DFT results

orthorhombic indium orthovanadate by r2SCAN → mean lattice thermal conductivity at 300 K 11.93 W/(m K), mean lattice thermal conductivity at 300 K with a single isotope of each element 11.94 W/(m K)
zircon-type scandium(III) phosphate by r2SCAN → mean lattice thermal conductivity at 300 K 17.73 W/(m K), lattice thermal conductivity across the c axis at 300 K 15.03 W/(m K), lattice thermal conductivity along the c axis at 300 K 23.15 W/(m K), mean lattice thermal conductivity at 300 K with a single isotope of each element 17.77 W/(m K)
CaMg2AsP (P-3m1), 2 + 2 superlattice by PET-MAD-S 1.6 (machine-learned potential) → mean lattice thermal conductivity at 300 K 5.160 W/(m K), lattice thermal conductivity across the c axis at 300 K 6.099 W/(m K), lattice thermal conductivity along the c axis at 300 K 3.281 W/(m K), mean lattice thermal conductivity at 300 K with a single isotope of each element 5.243 W/(m K)
beta-gallia, (001) biaxial strain, ε = -1.5% by PET-OMAD-S (machine-learned potential) → mean lattice thermal conductivity at 300 K 17.46 W/(m K), mean lattice thermal conductivity at 300 K with a single isotope of each element 17.66 W/(m K) [measured: unstrained Ga2O3 (β, C2/m): thermal conductivity = 21 W/(m K)]
MgZnO2 (P-4m2) by PET-MAD-S 1.6 (machine-learned potential) → mean lattice thermal conductivity at 300 K 41.02 W/(m K), lattice thermal conductivity across the c axis at 300 K 45.55 W/(m K), lattice thermal conductivity along the c axis at 300 K 31.96 W/(m K), mean lattice thermal conductivity at 300 K with a single isotope of each element 44.79 W/(m K)
Ga4AlN5 (I-4m2) by PET-OMat-S+D3(BJ) (machine-learned potential) → mean lattice thermal conductivity at 300 K 111.2 W/(m K), lattice thermal conductivity across the c axis at 300 K 128.3 W/(m K), mean lattice thermal conductivity at 300 K with a single isotope of each element 125.5 W/(m K)
Ga5AlP4As2 (Pmm2) by PET-OMat-S (machine-learned potential) → mean lattice thermal conductivity at 300 K 23.68 W/(m K), mean lattice thermal conductivity at 300 K with a single isotope of each element 24.06 W/(m K)
Ba2STe (R-3m) by PET-OMAD-S (machine-learned potential) → mean lattice thermal conductivity at 300 K 2.647 W/(m K), lattice thermal conductivity across the c axis at 300 K 2.356 W/(m K), lattice thermal conductivity along the c axis at 300 K 3.231 W/(m K), mean lattice thermal conductivity at 300 K with a single isotope of each element 2.668 W/(m K)
BeHg2Zn2Te5 (R3m) by PBEsol (remark: doubtful) → mean lattice thermal conductivity at 300 K 1.943 W/(m K), lattice thermal conductivity across the c axis at 300 K 2.319 W/(m K), lattice thermal conductivity along the c axis at 300 K 1.192 W/(m K), mean lattice thermal conductivity at 300 K with a single isotope of each element 1.976 W/(m K)
GaAl2N3 (Imm2), under 12 GPa by PET-MAD-S 1.6 (machine-learned potential) → mean lattice thermal conductivity at 300 K 142.6 W/(m K), mean lattice thermal conductivity at 300 K with a single isotope of each element 151.6 W/(m K)
AlB3N4 (P-43m), at 8 GPa by PET-OMat-S (machine-learned potential) → mean lattice thermal conductivity at 300 K 137.5 W/(m K), mean lattice thermal conductivity at 300 K with a single isotope of each element 145.4 W/(m K)
zinc-blende CdSe (F-43m) by PBEsol → mean lattice thermal conductivity at 300 K 9.005 W/(m K), mean lattice thermal conductivity at 300 K with a single isotope of each element 9.329 W/(m K) [measured: CdSe (P63mc): thermal conductivity = 7.2 W/(m K) (polycrystal, 295 K, less the electrons' part, laser flash)]
Cd5S2Se3 (Imm2) by PET-MAD-S 1.6 (machine-learned potential) → mean lattice thermal conductivity at 300 K 6.886 W/(m K), mean lattice thermal conductivity at 300 K with a single isotope of each element 7.082 W/(m K)
Al5P3As2 (Imm2), under 1 GPa by PET-OMAD-S (machine-learned potential) → mean lattice thermal conductivity at 300 K 34.73 W/(m K), mean lattice thermal conductivity at 300 K with a single isotope of each element 34.73 W/(m K)
GeSi2 (Imma) by PET-OMat-S (machine-learned potential) → mean lattice thermal conductivity at 300 K 48.87 W/(m K), mean lattice thermal conductivity at 300 K with a single isotope of each element 54.70 W/(m K)
GaAl2P2As (P3m1) by PET-OMat-S (machine-learned potential) → mean lattice thermal conductivity at 300 K 37.42 W/(m K), lattice thermal conductivity across the c axis at 300 K 40.97 W/(m K), lattice thermal conductivity along the c axis at 300 K 30.32 W/(m K), mean lattice thermal conductivity at 300 K with a single isotope of each element 37.95 W/(m K)